First-principles data

PBEsol gives Sr$_2$Ca$_2$Al$_6$O$_{13}$ (Fmm2) a density of 2.923 g/cc, a mean nearest-neighbour (NN) spacing of 1.880 angstrom, an a of 12.51 angstrom, a unit-cell parameter b of 12.72 angstrom, a cell length c of 8.935 angstrom and an avg. distance from Ca to its 4 NNs of 2.285 angstrom.

PBE gives InAl2N3 (Cm) a density of 4.749 g/cc, a mean nearest-neighbour (NN) spacing of 1.943 angstrom, an a of 11.94 angstrom, a unit-cell parameter b of 3.260 angstrom, a cell length c of 7.833 angstrom and an interaxial angle β in the conventional cell of 104.8 deg.

Experimentally, YCo4B (P6/mmm) has a = 5.026 Å (CeCo4B type, 298 K). PBEsol predicts that YCo4B (P6/mmm) has a density of 7.849 g/cc, a mean nearest-neighbour (NN) spacing of 2.225 angstrom, an a of 4.926 angstrom, a cell length c of 6.754 angstrom and an avg. distance from Co to its 2 NNs of 2.120 angstrom.

PBEsol gives Rb$_3$Na (Fm$\bar{3}$m) a density of 1.654 g/cc, a mean nearest-neighbour (NN) spacing of 4.499 angstrom, an a of 10.39 angstrom, an avg. distance from Rb to its 8 NNs of 4.499 angstrom and an avg. distance from Na to its 8 NNs of 4.499 angstrom.

PBEsol gives Al$_4$Hf$_2$C$_5$ (R$\bar{3}$m) a density of 6.773 g/cc, a mean nearest-neighbour (NN) spacing of 2.076 angstrom, an a of 3.311 angstrom, a cell length c of 40.68 angstrom and an avg. distance from Hf to its 6 NNs of 2.335 angstrom.

PBE predicts that Zn$_4$Te$_3$S (P$\bar{4}$3m) has a density of 5.203 g/cc, a mean nearest-neighbour (NN) spacing of 2.517 angstrom, an a of 5.999 angstrom, an avg. distance from Te to its 4 NNs of 2.657 angstrom and an avg. distance from S to its 4 NNs of 2.433 angstrom.

Measurements on Li2CdGeS4 (Pmn21) find a = 7.737, b = 6.85, c = 6.369 Å (single crystal, 295 K, single-crystal X-ray diffraction, on the paper's own axes). PBEsol gives wurtz-stannite Li$_2$CdGeS$_4$ a density of 3.248 g/cc, a mean nearest-neighbour (NN) spacing of 2.297 angstrom, an a of 7.711 angstrom, a unit-cell parameter b of 6.817 angstrom, a cell length c of 6.364 angstrom and an avg. distance from Ge to its 4 NNs of 2.225 angstrom.

Experiment gives ZnS (α (hexagonal), P63mc) a density of 4.09 g/cm³ (theoretical density). PBEsol gives ZnS (zinc(II) sulfide) (Cmc2$_1$) a density of 4.202 g/cc, a mean nearest-neighbour (NN) spacing of 2.320 angstrom and an avg. distance from S to its 4 NNs of 2.321 angstrom.

rev-vdW-DF2 predicts that monoclinic Mo₃ReS₅Te₂Se (Pm, monoclinic) has a density of 6.745 g/cc, a mean nearest-neighbour (NN) spacing of 2.472 angstrom, an a of 5.627 angstrom, a unit-cell parameter b of 3.269 angstrom, a cell length c of 12.97 angstrom and an interaxial angle β in the conventional cell of 91.51 deg.

r²SCAN predicts that YScAl$_2$N$_4$ (Pmmm) has a density of 4.585 g/cc, a mean nearest-neighbour (NN) spacing of 2.184 angstrom, an a of 3.137 angstrom, a unit-cell parameter b of 4.465 angstrom, a cell length c of 6.305 angstrom and an avg. distance from Sc to its 6 NNs of 2.183 angstrom.

PBE gives Ta$_8$Si$_7$C (Fm$\bar{3}$m) a density of 10.42 g/cc, a mean nearest-neighbour (NN) spacing of 2.430 angstrom, an a of 10.18 angstrom, an avg. distance from C to its 6 NNs of 2.237 angstrom and an avg. distance from Si to its 6 NNs of 2.601 angstrom.

PBEsol predicts that MgCdTeSe (I2$_1$2$_1$2$_1$) has a density of 4.700 g/cc, a mean nearest-neighbour (NN) spacing of 2.654 angstrom, an a of 6.234 angstrom, a unit-cell parameter b of 6.241 angstrom, a cell length c of 12.47 angstrom and an avg. distance from Te to its 4 NNs of 2.774 angstrom.

In experiments on SiTe2 (phase not stated), the density is 4.39 g/cm³. PBE gives SiTe2 (I-42d) a density of 4.458 g/cc, a mean nearest-neighbour (NN) spacing of 2.545 angstrom, an a of 6.501 angstrom, a cell length c of 9.986 angstrom and an avg. distance from Te to its 2 NNs of 2.545 angstrom.

PBEsol gives TaVO$_5$ (P1) a density of 5.747 g/cc, a mean nearest-neighbour (NN) spacing of 1.784 angstrom and an avg. distance from Ta to its 6 NNs of 1.979 angstrom.

PBE predicts that LuZrPtAu$_3$ (Cm) has a density of 15.10 g/cc, a mean nearest-neighbour (NN) spacing of 2.863 angstrom, an a of 9.556 angstrom, a unit-cell parameter b of 3.588 angstrom, a cell length c of 7.275 angstrom and an interaxial angle β in the conventional cell of 111.9 deg.

PBEsol predicts that YLaSiGeO7 (P1) has a density of 4.704 g/cc, a mean nearest-neighbour (NN) spacing of 1.796 angstrom, an a of 4.821 angstrom, a unit-cell parameter b of 5.795 angstrom, a cell length c of 5.851 angstrom and an avg. distance from Si to its 4 NNs of 1.648 angstrom.

PBE gives Fe$_6$Co$_4$NiPt (C2/m) a density of 9.451 g/cc, a mean nearest-neighbour (NN) spacing of 2.467 angstrom, an a of 7.978 angstrom, a unit-cell parameter b of 6.124 angstrom, a cell length c of 6.258 angstrom and an interaxial angle β in the conventional cell of 108.6 deg.

PBE gives SiGeO$_4$ (C222$_1$) a density of 2.987 g/cc, a mean nearest-neighbour (NN) spacing of 1.656 angstrom, an a of 7.173 angstrom, a unit-cell parameter b of 7.181 angstrom, a cell length c of 7.110 angstrom and an avg. distance from Si to its 4 NNs of 1.636 angstrom.

PBEsol predicts that AlBP2 (P-4m2) has a density of 2.639 g/cc, a mean nearest-neighbour (NN) spacing of 2.110 angstrom, an avg. distance from B to its 4 NNs of 2.043 angstrom and an avg. distance from Al to its 4 NNs of 2.312 angstrom.

PBEsol predicts that SnGe2N4 (I-42d) has a density of 6.131 g/cc, a mean nearest-neighbour (NN) spacing of 1.882 angstrom, an a of 7.016 angstrom, a cell length c of 7.042 angstrom, an avg. distance from Sn to its 4 NNs of 2.040 angstrom and an avg. distance from Ge to its 4 NNs of 1.857 angstrom.

r²SCAN gives V$_2$Pt$_5$NiSi$_8$ (Pm) a density of 9.723 g/cc, a mean nearest-neighbour (NN) spacing of 2.405 angstrom, an a of 5.483 angstrom, a unit-cell parameter b of 6.882 angstrom, a cell length c of 6.159 angstrom and an interaxial angle β in the conventional cell of 90.23 deg.

In the lab, MnS2 (pyrite type (C2), Pa-3) shows a density of 3.465 g/cm³. PBEsol gives MnS$_2$ (manganese disulphide) (Pnma) (remark: not the ground state) a density of 4.145 g/cc, a mean nearest-neighbour (NN) spacing of 2.260 angstrom, an a of 10.05 angstrom, a unit-cell parameter b of 3.299 angstrom, a cell length c of 5.751 angstrom and an avg. distance from S to its 3 NNs of 2.288 angstrom.

PBEsol predicts that In$_4$GaAs$_5$ (Imm2) has a density of 5.555 g/cc, a mean nearest-neighbour (NN) spacing of 2.565 angstrom, an a of 4.250 angstrom, a unit-cell parameter b of 21.23 angstrom, a cell length c of 5.989 angstrom and an avg. distance from As to its 4 NNs of 2.600 angstrom.

PBE predicts that Ge$_3$Sn$_3$P$_5$N$_3$ (P$\bar{6}$) has a density of 4.341 g/cc, a mean nearest-neighbour (NN) spacing of 2.167 angstrom, an a of 9.872 angstrom, a cell length c of 3.495 angstrom, an avg. distance from N to its 3 NNs of 2.035 angstrom and an avg. distance from P to its 3 NNs of 2.436 angstrom.